| formula | symmetry | system | functional | remark | volume [Å³ per atom] | measured |
|---|---|---|---|---|---|---|
| Na5H7Se4O18 | P-1, #2 | +2.4% biaxial strain parallel to (010) | PET-OMat-S+D3(BJ) (machine-learned potential) | - | 12.3 | unstrained Na5H7Se4O18 (P-1): volume = 11.94 Å³/atom (diffraction) |
| Ga4Te2SeS | Cm | - | DFT (PBEsol) | - | 23.9 | - |
| CaHf4O8 | R-3m | - | CHGNet 0.3.0 (machine-learned potential) | doubtful: it relaxed to a cell whose proportions differ from the given one's by over 8% | 14.6 | - |
| In2Ga3AlSb6 | Pmm2, #25 | - | DFT (PBEsol) | - | 30.7 | - |
| SiGe7 | P-43m, #215 | +1% biaxial strain parallel to (110) | GFN1-xTB (tight binding) | - | 24.3 | - |
| Ta2O5 (tantalum pentoxide) | C2/m, #12 | - | DFT (PBE) | - | 18.4 | Ta2O5 (Pmmm): volume = 12.73 Å³/atom (diffraction) |
| RbYMo2O6 | P4/mmm | - | PET-OMat-S (machine-learned potential) | - | 13.2 | - |
| Al2Cu | I4/mmm | at 12 GPa | SevenNet-l3i5 (machine-learned potential) | doubtful: it relaxed to a cell whose proportions differ from the given one's by over 8% | 13.1 | Al2Cu (I4/mcm) at ambient pressure: volume = 14.96 Å³/atom (diffraction) |